Computed values

Compound	Space group	Functional	Remark	Calculated band gap [eV]	measured
thulium oxysulfide	P-3m1, #164	hybrid DFT (HSE06)	4f levels left out	4.18	-
KTbS2	R-3m	hybrid DFT (HSE06)	4f levels left out	3.19	-
perovskite dysprosium orthogallate	-	hybrid DFT (HSE06)	4f levels left out	5.83	-
YMnAl	Imma	r²SCAN+rVV10	-	0.00	-
zinc platinocyanide	P42/mcm, #132	DFT (r2SCAN)	-	4.46	-
B6P	R-3m	GW (G0W0@r²SCAN)	-	3.36	band gap = 3.35 eV
LaNb7O19	P321, #150	hybrid DFT (HSE06)	-	3.60	-
Gd7LaNb8O32	C2, #5	hybrid DFT (HSE06)	-	5.24	-
AgInSe3Zn	C2221, #20	DD-r²SCANH with spin-orbit coupling	-	1.33	-
rock-salt ScP	Fm-3m	hybrid DFT (HSE06)	-	0.00	band gap = 1.1 eV (p to d gap)
NaCl-type mercury polonide	-	r²SCAN+rVV10	-	0.00	-
AgAlTe2	I-42d	DD-RSH-CAM with spin-orbit coupling	-	2.28	band gap = 2.27 eV (300 K, room-temperature measurement quoted from Tell et al.)